Simulation summary

GGA-PBEsol predicts that tetragonal BaO2 [I4/mmm] (+1.5% uniaxial strain along [110]) has a volume per atom of 16.6 Å³/atom. Experiment gives unstrained BaO2 (I4/mmm) a volume of 16.33 Å³/atom (diffraction).

MACE-MPA-0 (machine-learned potential) gives C₃Si [R3m, #160] a heat of formation of 0.44 eV/atom.

GGA-PBE predicts that LaAu₃SiAl [P2/m, #10] (uniaxial strain ε = -4.5% along [100]) has a distance from lanthanum to the furthest atom in its first coordination sphere of 3.653 Å and a mean transverse strain ε_trans of 1.583 %.

GGA-PBEsol gives Na₂HCl [R3̄m, #166] (+3% isotropic strain within the (0001) plane) an a of 3.834 Å, a c of 17.97 Å, a ρ of 1.796 g/cm3, a mean nearest-neighbour (NN) spacing of 2.631 Å, a minimum distance from H to its nearest neighbors of 2.585 Å and a distance from hydrogen to the furthest atom in its first coordination sphere of 2.585 Å.

GGA-PBEsol predicts that CsPbI₂Br [Pmmm, #47] (Pmmm prior to relaxation) has a theoretical energy gap of 2.07 eV.

GGA-PBE predicts that Ho₂RhCoNi₂ [Pnma, #62] has an a of 6.721 Å, a lattice constant b of 3.819 Å and a c of 15.66 Å.

GGA-PBE predicts that TiTaW2N4 [P3m1] (at 3 GPa) has a relative change in volume ΔV/V0 of -1.223 %.

GGA-PBEsol predicts that zinc-blende GaP [F4̄3m, #216] has a volume per atom of 20.1 Å³/atom. When it is measured, the volume is 20.24 Å³/atom (diffraction).

GGA-PBE gives Mg₂ZrSnO₆ [P4/mmm, #123] a bulk modulus B of 156 GPa.

TPSS predicts that Lu₂Se₃ [R3̄c, #167] (remark: doubtful: the result may have an error that comes from the set-up or the analysis) has a volume per atom of 25.1 Å³/atom.

rVV10 gives Pb₂SnI₆ [P3̄m1, #164] (-1.5% isotropic strain within the (0001) plane) an εzz (z normal to the (0001) plane) of 1.613 %.

PBE+D3(BJ) gives Cu₂TiP₂Cl₂ [Fmm2, #42] a volume per atom of 19.9 Å³/atom.

PW91 gives Ta₃Si₅Ge₈ [Pmm2, #25] a theoretical energy gap of 0.00 eV.

HSEsol predicts that LaAlO₃ [P3m1, #156] has a theoretical minimum direct energy gap of 4.123 eV. Experiment gives LaAlO3 (R-3c) a band gap of 5.6 eV (single crystal, optical measurement).

LDA (VWN) predicts that InSbO₂S₂ [Cmmm, #65] (remark: doubtful) has a DOS within ~0.2 eV of EF of 0.068 states/eV per atom.

r²SCAN gives HfMoSi4 [Cmme] a theoretical energy gap of 0.00 eV.

optB88-vdW predicts that TaWS₃Se [P3m1, #156] has a DOS within ~0.2 eV of EF of 0.411 states/eV per atom.

PET-OMat-S (machine-learned potential) predicts that Co₂PtNiSi₄ [Pm, #6] (+2% isotropic strain within the (010) plane) has a volume per atom of 12.9 Å³/atom.

Tersoff (force field) gives Si₃C [P4̄m2, #115] (+1.2% isotropic strain within the (001) plane) an E_strain of 2.991 meV atom⁻¹ and an average in-plane stress (tensile positive) of 2.770 GPa.

r²SCAN+rVV10 gives MgZnNBr [R3m, #160] (at p = 1 GPa) a directional harmonic mean hole mass ⟨1/mh*⟩⁻¹ of 0.674 m0.

GGA-PBEsol gives Pt₃Ni₃As₂ [P4̄m2, #115] a DOS within ~0.2 eV of EF of 1.026 states/eV per atom.

GGA-PBE gives Pb₂SnTiO₆ [R3m, #160] an electron effective mass m* of 0.94 m0.

PET-OMAD-S (machine-learned potential) predicts that CuZnW₂O₈ [P2, #3] (remark: without LO-TO splitting) has a highest Γ-point phonon frequency of 843 cm⁻¹.

PBE+D3(BJ) gives AuScBr₄ [C2/m, #12] a theoretical energy gap of 0.74 eV.